{"compound": "SiC (carborundum)", "space_group": "Imm2", "system": "at 10 GPa", "method": "r2SCAN", "remark": "without LO-TO splitting", "highest phonon wavenumber at q = 0 (without LO–TO splitting) [1/cm]": 948, "experiment": "SiC (3-layer polytype, F-43m) at ambient pressure: highest zone-centre phonon = 795 cm⁻¹ (Raman)"}
{"compound": "K2TiWN4", "space_group": "I-4", "method": "PBEsol", "formation enthalpy [eV/atom]": -0.9}
{"compound": "RuGe2", "space_group": "C2/m", "method": "PBEsol", "average DOS within approximately ±0.2 eV of the Fermi level [states/eV per atom]": 0.228, "Voigt–Reuss–Hill shear modulus [GPa]": 99.96, "Hill Young's modulus E_H [GPa]": 248.8, "polycrystalline Poisson's ratio ν (Hill average)": 0.245, "longitudinal sound speed in the polycrystalline material [km s⁻¹]": 5.763, "polycrystalline shear wave velocity [km s⁻¹]": 3.351}
{"compound": "La6Te4SO", "space_group": "C2/m", "system": "at 2 GPa", "method": "r2SCAN", "remark": "without LO-TO splitting", "highest phonon wavenumber at q = 0 (without LO–TO splitting) [1/cm]": 269}
{"compound": "CsLiTe", "space_group": "P-6m2", "method": "PBEsol", "min. optical phonon freq. at Γ (imag. as negative) [1/cm]": 62.28, "average high-frequency dielectric constant": 4.499, "n_∞ (orientational average)": 2.121, "birefringence (n_e − n_o)": 0.031}
{"compound": "K2InBiCl6", "space_group": "R3", "system": "+1.12% shear, axes [11-20] and [0001]", "method": "PBEsol", "remark": "without LO-TO splitting", "highest phonon wavenumber at q = 0 (without LO–TO splitting) [1/cm]": 237}
{"compound": "SrAg2GeS4", "space_group": "I222", "method": "v2-sregTM", "conduction-band effective mass [mₑ]": 0.26}
{"compound": "Ti3Co2Ag", "space_group": "P4/mmm", "method": "PBEsol", "total magnetic moment per atom [μ_B/atom]": 0.3}
{"compound": "α-NaFeO2-type SrHfN2", "system": "(0001)-plane biaxial strain: -2%", "method": "r2SCAN", "lattice strain perpendicular to the (0001) planes [%]": 0.800}
{"compound": "NiPd5Ag2", "space_group": "P2/m", "system": "constrained to the Pd5PtAg2 lattice", "method": "r2SCAN", "remark": "without LO-TO splitting", "highest phonon wavenumber at q = 0 (without LO–TO splitting) [1/cm]": 214}
{"compound": "Sc2Ni2Si", "space_group": "Immm", "system": "(001)-plane biaxial strain: -0.75%", "method": "LDA", "average DOS within approximately ±0.2 eV of the Fermi level [states/eV per atom]": 0.799, "ΔE vs. the undeformed cell [meV atom⁻¹]": 1.465, "mean in-plane normal stress in the tension-positive convention [GPa]": -2.045}
{"compound": "Ca3Ag2", "space_group": "Immm", "method": "PBEsol", "remark": "without LO-TO splitting", "highest phonon wavenumber at q = 0 (without LO–TO splitting) [1/cm]": 187}
{"compound": "BaAl2O4", "space_group": "P6322", "system": "-1.5% uniaxial strain along [0001]", "method": "HSE06", "volume [Å³/atom]": 15, "experiment": "unstrained BaAl2O4 (P6322): volume = 14.82 Å³/atom (diffraction)"}
{"compound": "Pb2HfOS3", "space_group": "Immm", "method": "MACE-MPA-0 (machine-learned potential)", "min. optical phonon freq. at Γ (imag. as negative) [1/cm]": -71.28}
{"compound": "NaBeAs", "space_group": "P4/nmm", "method": "r2SCAN+D3(BJ)-ATM", "maximum zone-centre phonon frequency ω_max of the modelled cell [1/cm]": 548.3}
{"compound": "ordered Ga0.75Al0.25P", "space_group": "P-4m2", "system": "(001)-plane biaxial strain: -0.75%", "method": "BEEF-vdW", "volume [Å³/atom]": 21}
{"compound": "Mo2GaC", "space_group": "R3m", "method": "TPSS", "volume [Å³/atom]": 13}
{"compound": "Hf2SnSTe4Se", "space_group": "P1", "method": "r2SCAN+D3(BJ)", "remark": "doubtful: it relaxed to a cell whose proportions differ from the given one's by over 8%", "B_0 [GPa]": 23}
{"compound": "ReRh2", "space_group": "Cmcm", "system": "at 7.5 GPa", "method": "PBEsol", "average DOS within approximately ±0.2 eV of the Fermi level [states/eV per atom]": 0.611}
{"compound": "LuC8", "space_group": "P6/mmm", "system": "constrained to the LaC8 lattice", "method": "optB86b-vdW", "average DOS within approximately ±0.2 eV of the Fermi level [states/eV per atom]": 0.263}
{"compound": "BaSb2As2O11", "space_group": "R-3m", "method": "PBEsol", "hole eff. mass (directional harmonic avg.) [mₑ]": 2.138, "Voigt–Reuss–Hill shear modulus [GPa]": 44.08, "Hill Young's modulus E_H [GPa]": 111.7, "elastic stiffness c11 [GPa]": 179.5, "elastic stiffness c12 [GPa]": 73.74, "elastic stiffness c13 [GPa]": 38.31}
{"compound": "B2AsSb", "space_group": "R3m", "system": "+3% [1-100] uniaxial strain, lateral dimensions fixed", "method": "r2SCAN", "mean nearest-neighbour (NN) spacing [Å]": 2.134, "minimum distance from As to its nearest neighbors [Å]": 2.067, "first-shell As bond distance (max.) [Å]": 2.218}
{"compound": "Pb3HgTe4", "space_group": "R3m", "method": "PBEsol", "conduction-band effective mass [mₑ]": 0.11}
{"compound": "TiCu2Al", "space_group": "Fm-3m", "system": "-3% [110] uniaxial strain", "method": "HISS", "remark": "without LO-TO splitting", "highest phonon wavenumber at q = 0 (without LO–TO splitting) [1/cm]": 326}
{"compound": "BeHgS2", "space_group": "P-4m2", "method": "vdW-DF3-opt2", "Θ_D (elastic) [K]": 277.0}
{"compound": "HfNbCr4", "space_group": "F-43m", "system": "(110)-plane biaxial strain: +3%", "method": "MACE-MPA-0 (machine-learned potential)", "volume [Å³/atom]": 15}
{"compound": "BaCdPt2Ga", "space_group": "I-4m2", "method": "PBEsol", "remark": "doubtful: it relaxed to a cell whose proportions differ from the given one's by over 8%", "average DOS within approximately ±0.2 eV of the Fermi level [states/eV per atom]": 0.477, "Voigt–Reuss–Hill shear modulus [GPa]": 19.93, "Hill Young's modulus E_H [GPa]": 55.64, "elastic stiffness c11 [GPa]": 107.0, "elastic stiffness c12 [GPa]": 67.00, "elastic stiffness c13 [GPa]": 85.76}
{"compound": "Ge2PN3", "space_group": "P2_1", "method": "evGW@r2SCAN", "theoretical bandgap energy [eV]": 1.3}
{"compound": "Rb3LuBr6", "space_group": "R-3", "method": "r2SCAN", "conduction-band effective mass [mₑ]": 0.41}
{"compound": "AgGaCl4 (silver tetrachlorogallate)", "space_group": "I-4", "method": "MS2", "theoretical smallest direct gap [eV]": 3.699}
{"compound": "ScOBr", "space_group": "C2/m", "method": "r2SCAN+D3(BJ)-ATM", "formation enthalpy [eV/atom]": -3.1}
{"compound": "Al4BNAs4", "space_group": "R3m", "method": "HSE06", "theoretical smallest direct gap [eV]": 0.404, "hole eff. mass (directional harmonic avg.) [mₑ]": 0.253}